Computed values

formula; symmetry; case; functional; volume [Å³ per atom]; measured
Tb2O2Se; I4/mmm; -; r²SCAN; 17.8; -
Sc₆Y₂SbAs₇; Imm2; -; GGA-PBEsol; 21.5; -
In₁₂C₂P₃N; P1; -; MACE-MPA-0 (machine-learned potential); 21.6; -
Ni4Cu3; I4/mmm; -; GGA-PBEsol; 10.8; -
MnCa₂O₃; Immm; ε_[010] = +1.2%, uniaxial; PET-OMat-S (machine-learned potential); 13.3; -
BiNi₄Hf₄Sb₃; Fmm2; -; r²SCAN+D3(BJ); 20.8; -
V4C3O; R-3m; -; HSE06; 8.8; -
Cr₇Si; Pm3̄; -; GGA-PBEsol; 11.2; -
NiPd2CuSn4; C2/m; -; SevenNet-l3i5 (machine-learned potential); 19.4; -
cubic ZnSe; -; input structure in space group R3m; GGA-PBEsol; 22.4; volume = 22.76 Å³/atom (diffraction)
Al₅PAs₂Sb₂; I4̄m2; -; PET-OMAD-S+D3(BJ) (machine-learned potential); 24.0; -
LaGe; Cmcm; -; MS-PBEl; 26.9; -